Within DFT-PBEsol, tetragonal YGaAl₂N₄ in #111 (at the lattice parameters of InGaAl₂N₄) is found to have a reciprocal of the direction-averaged inverse hole effective mass of 1.808 m_0.
Within SevenNet-0 (machine-learned potential), tetragonal NaPb₃ in #123 (remark: doubtful) is found to have a volume of 30.3 Å³/atom. As measured, NaPb3 (Pm-3m) has a volume of 29.13 Å³/atom (diffraction).